Simulation summary

RbNbS2 (space group R3m), gap: HSE06, wavelength: 589, thickness: 500
functional: r²SCAN+rVV10 with independent particles and HSE06's gap
electronic permittivity by independent particles: 10.49

Li2Be2O3 (space group C2/m)
functional: r2SCAN
volume: 8 Å³/atom

La4Pt3 (space group I-43d)
functional: r2SCAN
volume: 27 Å³/atom

Na6BaCl8 (space group Fm-3m)
functional: r²SCAN+rVV10
density: 2.52 g/cm³
cohesive energy: 3.53 eV/atom

Ni3HgGaS2 (space group R-3m)
functional: r2SCAN
density: 7.85 g/cm³
energy above competing phases: 60 meV/atom
cohesive energy: 3.67 eV/atom
states at Fermi level: 0.25 per eV per atom

Li2TcRuP2 (space group P-4m2)
functional: a learned potential, on a structure that the potential relaxed and DFT didn't
volume by a learned potential, on a structure that it relaxed and DFT didn't: 15.16 Å³ per atom
formation energy by a learned potential, on a structure that it relaxed and DFT didn't: -0.590 eV per atom
energy above rivals by a learned potential, on a structure that it relaxed and DFT didn't: 85 meV per atom

LiTlCl4 (space group I-4)
functional: r²SCAN+rVV10
lowest optical vibration at Γ: 56 cm⁻¹
highest vibration at Γ, with the longitudinal shift: 394 cm⁻¹
mean frequency of the polar vibrations: 76 cm⁻¹

RaInSn4 (space group P6/mmm)
functional: r²SCAN+rVV10
net magnetic moment: 0.0 μB/atom

NaBiTe2 (space group I41/amd)
functional: r²SCAN+rVV10
net magnetic moment: 0.0 μB/atom

RbZn2Cl5 (space group P31m)
functional: r2SCAN
electronic permittivity: 2.80

BiRhO3 (space group R3m)
functional: r2SCAN
volume: 13 Å³/atom

NdZnSbO (space group P4/nmm)
functional: HSE06
remark: 4f levels left out
computed band gap: 0.8 eV

Hf2OsPdSb2 (space group P-4m2), temperature: 300
functional: PET-OMAD, anharmonic (SCPH), static frequency at 300 K, on a structure that the potential relaxed and DFT didn't
static frequency of the lowest optical mode at Γ at 300 K by SCPH in a learned potential: 102 cm⁻¹

MgBe2P2 (space group P-3m1)
functional: r2SCAN
computed Kane energy of the transition across the least direct gap: 0.00 eV

elpasolite CLLC
functional: r²SCAN+rVV10
lowest optical vibration at Γ: 29 cm⁻¹
highest vibration at Γ, with the longitudinal shift: 295 cm⁻¹
mean frequency of the polar vibrations: 86 cm⁻¹

KBi(CO3)2 (space group C2/c)
functional: r2SCAN
remark: without LO-TO splitting
highest zone-center phonon frequency: 1470 cm-1

Zr3NbAsTe3 (space group P-6m2)
functional: r2SCAN
computed band gap: 0.0 eV

LiSrBi (space group P4/nmm)
functional: HSE06
computed least direct gap: 1.18 eV
density: 5.74 g/cm³
energy above competing phases: 12 meV/atom

selenium tetrachloride (space group Fd-3m)
functional: r²SCAN+rVV10
volume: 29 Å³/atom
experiment: SeCl4 (C2/c): volume = 27.18 Å³/atom (diffraction)

NaCl-type hafnium carbide
functional: r²SCAN with spin-orbit coupling
band gap by r2SCAN with spin-orbit coupling: 0.00 eV
topological band gap by r2SCAN: 0.00 eV

Zr5In2C3 (space group R-3m)
functional: r2SCAN
net magnetic moment: 0.0 μB/atom

KBa2SnS4Cl (space group I4/mcm)
functional: r²SCAN+rVV10
volume: 29 Å³/atom

Li4TlTe3 (space group P4/mmm)
functional: r2SCAN
net magnetic moment: 0.0 μB/atom

Rb3Sb2Br9 (space group P-3m1)
functional: r²SCAN+rVV10, averaged at 300 K
mean hole mass: 0.85 mₑ